PBEsol run on Al4As3Sb in P-4m2 finished: formation energy from the elements = -0.33 eV atom⁻¹
HSE06+BSE run on O8Se3Te in Pm finished: binding energy of the first direct exciton = 0.658 eV, photon energy of the first optically allowed exciton resonance = 4.145 eV, E_onset (α = 10 μm⁻¹) = 3.996 eV, optical reflectivity at a wavelength of 589 nm = 15.61 %, index of refraction at 589 nm = 2.307
r²SCAN+SOC run on NbWCu2Al4 in C222, P-4m2 order finished: DOS within ~0.4 eV of E_F = 0.570 states/eV per atom
r²SCAN+D3(BJ) run on C7H5AtO2 in P2_1 finished: formation energy from the elements = -0.21 eV atom⁻¹
r²SCANh run on In5AlAs6 in Pm finished: computed E_gap = 0.86 eV
LDA+U run on Cl3FeRb in Pm-3m (remark: doubtful: the average over energy may be far from the value at the Fermi level itself, and can even change the other way) finished: DOS within ~0.4 eV of E_F = 0.821 states/eV per atom
r²SCAN+D3(BJ) run on CClN in I4mm (remark: doubtful) finished: hole conductivity effective mass (directional harmonic mean) = 1.677 m_e
PBE+U run on Co4F13Na in I-4 finished: unit-cell parameter a = 9.347 Å, c lattice constant = 4.833 Å
PET-OMAD-S (machine-learned potential) run on InSbSn in R3m (remark: without LO-TO splitting) finished: maximum zone-center phonon frequency (no LO-TO splitting) = 128 1/cm
PBEsol+D3 run on Cd4MgSe2Te3 in R3m finished: hole conductivity effective mass (directional harmonic mean) = 0.206 m_e
rigid-ion Morse (force field) run on ilmenite-type NiO3Ti, pressurized to 4 GPa finished: volume = 10.2 Å³ per atom [expt.: NiO3Ti (R-3) at ambient pressure: volume = 10.11 Å³/atom (diffraction)]
rev-vdW-DF2 run on CSn in Imm2 finished: DOS within ~0.2 eV of E_F = 0.240 states/eV per atom
vdW-DF3-opt1 run on BaClNPb in Pmm2 finished: volume = 26.5 Å³ per atom
PET-OMat-S (machine-learned potential) run on MnS4Y2 in Fd-3m finished: lowest ω_opt(Γ) (< 0 if imaginary) = 53.33 1/cm
HSE06 run on Mg2BiSbN4 in Pmn21 finished: computed lowest direct bandgap = 2.304 eV
PBEsol run on LuSc5Se4P4 in P-1 finished: DOS within ~0.4 eV of E_F = 0.418 states/eV per atom